Calculated properties

Q: What does PET-OMat-S+D3(BJ) (machine-learned potential) give for ScCu2GaO4 (space group P-3m1, #164) (at 4 GPa)?
A: The mean atomic volume is 11.6 A^3/atom.

Q: What does PBEsol give for ordered NbAs0.125P0.875 (space group Cmm2, #35)?
A: The B0 is 200 GPa.

Task: estimate the MACE-MPA-0 (machine-learned potential) result for Ni2Ta4S7O5 (space group Amm2, #38).
Answer: Debye characteristic temperature from elastic data 228.6 K

Task: estimate the HSE12s result for Pd6In3Mg2Ga (space group Cmmm).
Answer: calculated bandgap 0.00 eV

Q: What does HSE06 give for MnZnTe2 (space group P-4m2, #115)?
A: The max. atomic spin moment ms is 4.337 μB.

Q: What does r2SCAN give for ZrIrBi (space group F-43m, #216)?
A: The formation energy per atom is -0.79 eV atom⁻¹.

Task: estimate the HSEsol result for Sr2Cr3As2O2 (space group I-4m2, #119) ((001) biaxial strain, ε = -2%).
Answer: near-Fermi-level density of states (DOS, window half-width ≈ 0.2 eV) 0.262 states/eV per atom, spin polarization ratio near the Fermi energy 28.77 %, max. atomic spin moment ms 3.532 μB, elastic strain energy 8.417 meV/atom and direction-averaged in-plane stress σip (positive for tension) -3.853 GPa
In experiments on unstrained Sr2Cr3As2O2 (I4/mmm), the ordered moment is 3.1 μB (for Cr, 4 K, neutron powder diffraction).

Task: estimate the PBEsol result for Cs3H2Br (space group P-3m1, #164).
Answer: calculated bandgap 2.57 eV

Task: estimate the HSE06 result for LaCo2Al2B (space group P4/mmm, #123).
Answer: net magnetization 0.26 Bohr magnetons per atom

Task: estimate the WC result for CsGeO6I (space group P312, #149).
Answer: average electron effective mass 0.66 m0

Q: What does HSE06 give for ZrCo2P2 (space group P-3m1, #164)?
A: The wavenumber of the lowest-lying optical phonon at the Brillouin zone centre (negative if imaginary) is 182.4 1/cm.

Task: estimate the r2SCAN result for SrTa2S5O (space group Cm, #8) (-1% strain applied along the [001] axis).
Answer: elastic strain energy 0.275 meV/atom and uniaxial tensile stress (negative in compression) -0.373 GPa

Task: estimate the HSE06 result for Cu2TlAlSe2S2 (space group P1, #1).
Answer: average electron effective mass 0.15 m0

Task: estimate the PBEsol result for zirconium(IV) sulfide (ZrS2) (space group Fd-3m, #227).
Answer: VRH Poisson's ratio 0.224, longitudinal wave speed cL in a polycrystal 4.577 km s⁻¹, polycrystalline shear wave velocity 2.730 km s⁻¹ and Debye characteristic temperature from elastic data 317.6 K

Q: What does HSE06 give for Sr2CaZn (space group P4mm, #99)?
A: The calculated bandgap is 0.00 eV.

Q: What does r2SCAN give for Ga4Al4P3As5 (space group Cm, #8)?
A: The formation energy per atom is -0.58 eV atom⁻¹.

Task: estimate the TPSSh result for lead scandium niobate (Pb2ScNbO6) (space group R-3, #148).
Answer: calculated smallest valence-to-conduction band gap at the same k-point 3.572 eV
When Pb2ScNbO6 (alloy, Pm-3m) is measured, the band gap is 3.2 eV (optical absorption edge).

Task: estimate the LDA result for TiGaAs (space group P4/nmm, #129).
Answer: calculated bandgap 0.00 eV

Q: What does r2SCAN give for HfPtPd2 (space group I4/mmm, #139)?
A: The unit-cell edge length a is 3.974 Å, the lattice parameter c is 8.108 Å, the volumetric mass density is 15.21 g/cm3 and the mean nearest-neighbour distance is 2.810 Å.

Task: estimate the PET-OMat-S (machine-learned potential) result for Ca3NbVO8 (space group Cm, #8) (remark: doubtful: the cell and its end members may not have kept one structure).
Answer: formation energy referenced to the C2/m phases of Ca3V2O8 and Ca3Nb2O8 9.518 meV/atom

Task: estimate the SG4 result for Cs2KTl3I6 (space group Cm, #8).
Answer: mean atomic volume 46.7 A^3/atom

Q: What does PET-OMat-S (machine-learned potential) give for TiAl3-type Pd3In (space group I4/mmm) (+2.25% uniaxial strain along [110], other dimensions held)?
A: The wavenumber of the lowest-lying optical phonon at the Brillouin zone centre (negative if imaginary) is 114.9 1/cm.

Q: What does r2SCAN give for VWB4 (space group Immm, #71)?
A: The wavenumber of the lowest-lying optical phonon at the Brillouin zone centre (negative if imaginary) is -48.24 1/cm.

Q: What does MGGAC give for Ti5In (space group P-62m, #189) (+1% (0001) biaxial strain, out-of-plane dimension fixed)?
A: The calculated bandgap is 0.00 eV.